DFT results

Mo2V2Se7Te (Cm) was studied in HSE06 hybrid DFT, where its largest local spin magnetic moment μ_spin equals 1.456 μ_B, its DOS near E_F (about ±0.4 eV) equals 0.044 states/eV per atom and its spin polarization ratio near the Fermi energy equals 47.60 %.

Within r²SCAN+rVV10, a (11-20)-oriented CsCoF3 surface (P63/mmc) (12.5 Å thick film) is found to have a largest local spin magnetic moment μ_spin of 2.672 μ_B.

In experiments on CuWO4 (P-1), the ordered moment is 0.67 μB (for Cu). Within r²SCAN+rVV10, triclinic CuWO4 (remark: not the ground state) is found to have a largest local spin magnetic moment μ_spin of 0.706 μ_B.

Na2ZnCuF6 (Amm2) was studied in r2SCAN meta-GGA, where its largest local spin magnetic moment μ_spin equals 0.805 μ_B.

a (100)-oriented CrAsTe surface (Pca21) (12.6 Å thick film) was studied in HSE12, where its largest local spin magnetic moment μ_spin equals 3.365 μ_B.

Within HSE12, Mg2MnSe3 (Imm2) (remark: not the ground state) is found to have a largest local spin magnetic moment μ_spin of 4.545 μ_B.

Within PBEsol+SOC, a (11-20)-oriented LaCoPoO6 surface (P312) (5.2 Å thick film) is found to have a largest local spin magnetic moment μ_spin of 1.164 μ_B and a maximum absolute site-resolved orbital moment m_orb of 0.012 μ_B.

Within r2SCAN meta-GGA, a (11-20)-oriented CoRhF6 surface (R-3) (12.4 Å thick film) is found to have a largest local spin magnetic moment μ_spin of 3.030 μ_B.

A slab model of the (001) surface of VSiO3 (thickness t ≈ 10 Å (ordered-cell indices), S substitution at the outermost O sites) was studied in HSE06 hybrid DFT, where its largest local spin magnetic moment μ_spin equals 2.393 μ_B.

A free-standing 2D crystal of CrAlSe3 (Cmc21) (N = 2 layers) was studied in MVS, where its largest local spin magnetic moment μ_spin equals 3.248 μ_B.

The (100) surface of CoPdNi2 (I-4m2) (5.4 Å film) was studied in rMS-RPBEl, where its largest local spin magnetic moment μ_spin equals 2.134 μ_B.

A substitutional Ti impurity at the Sn site in tetragonal SnO (1 out of 16) was studied in HSE06 hybrid DFT, where its largest local spin magnetic moment μ_spin equals 0.468 μ_B.